First-principles data

1. Al<sub>2</sub>YSc<sub>3</sub>N<sub>6</sub> (Cm, monoclinic): DFT (PBEsol) calculated band gap 2.0 eV
2. Ga<sub>2</sub>BaO<sub>4</sub> (Cc, monoclinic): DFT-LDA calculated band gap 3.0 eV
3. Al2TaNbSe8 (C2/m): DFT-LDA calculated band gap 0.0 eV
4. CrBaS<sub>2</sub> (P4/nmm, tetragonal): DFT (PBE) calculated band gap 0.0 eV
5. CoCl<sub>2</sub> (P-3m1, trigonal), cell parameters taken from CoBr<sub>2</sub>: r2SCAN+rVV10 calculated band gap 1.7 eV [experiment: unstrained CoCl2 (R-3m): optical gap 3.35 eV (single crystal, charge-transfer absorption edge)]
6. AlScYN<sub>3</sub> (Imm2, orthorhombic), +3.6% (001) biaxial strain: DFT (PBE) calculated band gap 0.6 eV
7. Cd<sub>2</sub>SSe (R3m, rhombohedral): PBE+D3(BJ) calculated band gap 0.7 eV
8. NaPO<sub>3</sub> (R3m, rhombohedral), cell parameters taken from AgPO<sub>3</sub>: HSE06@PBE calculated band gap 4.6 eV
9. Mo<sub>3</sub>VP<sub>4</sub> (Pmm2, orthorhombic): DFT (PBE) calculated band gap 0.0 eV
10. chalcopyrite AlCuTe<sub>2</sub>, +2.4% axial strain along [110] at fixed cross-section: hybrid DFT (HSE06) calculated band gap 1.8 eV [experiment: unstrained AlCuTe2 (I-42d): band gap 2.06 eV]
11. Ag2PdSn (P4/nmm): DFT (PBE) calculated band gap 0.0 eV
12. CaF2 (Fm-3m): HSE06@PBE calculated band gap 9.5 eV [experiment: band gap 12.0 eV (298 K)]
13. CO2 (P3221): GW (G₀W₀@PBE) calculated band gap 9.1 eV
14. HfZrSe3Te, sheet, -0.5% biaxial strain in its plane: DFT (PBEsol) calculated band gap 0.0 eV
15. CuNaH<sub>2</sub>S<sub>2</sub> (Pccm, orthorhombic), biaxially strained by +1% in the (010) plane, cell otherwise fixed: PBE+D3 calculated band gap 1.6 eV
16. AlSc<sub>2</sub>YN<sub>4</sub> (I-4m2, tetragonal): DFT (PBE) calculated band gap 0.4 eV
17. SnGeN2 (Ima2), +3% biaxial strain in the (010) plane: GW (G₀W₀@PBE) calculated band gap 1.6 eV
18. ZnK4P2 (R-3m): HSE06@PBE calculated band gap 1.5 eV
19. AlB<sub>5</sub>N<sub>6</sub> (Amm2, orthorhombic), at a pressure of 4.5 GPa: HSE06@PBE calculated band gap 3.3 eV
20. SnNi<sub>2</sub>Mo (Fm-3m, cubic), +1% (001) biaxial strain: DFT (PBE) calculated band gap 0.0 eV
21. SnCuAg<sub>2</sub> (P2<sub>1</sub>/m, monoclinic), biaxially strained by +3% in the (001) plane, cell otherwise fixed: DFT (PBE) calculated band gap 0.0 eV
22. Tl<sub>8</sub>C<sub>4</sub>Te<sub>2</sub>SeS (R3m, rhombohedral), -2% (11-20) biaxial strain: hybrid DFT (HSE06) (remark: doubtful: the step to a band edge, which was taken from another method's bands, may not hold here) calculated band gap 0.0 eV
23. AlInN<sub>2</sub> (P3m1, trigonal): PBE+D3 calculated band gap 0.4 eV [experiment: Al0.5In0.5N (alloy, wurtzite, P63mc): optical gap 2.56 eV (film, sputtered on sapphire, degenerate n-type 10^20-10^21 cm-3, Burstein-Moss shifted)]
24. Co2CuNi (Cmmm): revTPSS calculated band gap 0.0 eV
25. ZnPbSe<sub>2</sub> (P3m1, trigonal): DFT (PBEsol) calculated band gap 0.5 eV
26. Al<sub>2</sub>GaP<sub>3</sub> (P3m1, trigonal), cell parameters taken from GaAl<sub>2</sub>As<sub>3</sub>: PBE+D3(BJ)-ATM+SOC calculated band gap 1.5 eV
27. 2H delafossite AlCuO<sub>2</sub>: optB86b-vdW+U calculated band gap 2.2 eV
28. Si<sub>5</sub>C<sub>3</sub>Ge<sub>2</sub> (R3m, rhombohedral), at a pressure of 5 GPa: DFT (PBEsol) calculated band gap 0.0 eV
29. Zn<sub>3</sub>CdS<sub>3</sub>Se (Cm, monoclinic), +1.6% (001) biaxial strain: PBE0@PBE calculated band gap 3.2 eV
30. SnZnMgO<sub>4</sub> (Imma, orthorhombic): DFT (PBEsol) calculated band gap 1.5 eV
31. HgPNI<sub>2</sub> (Amm2, orthorhombic): PBE0@PBE calculated band gap 2.6 eV
32. SnPbO<sub>2</sub> (P4mm, tetragonal), uniaxial strain ε = +1% along [110]: RPBE calculated band gap 0.7 eV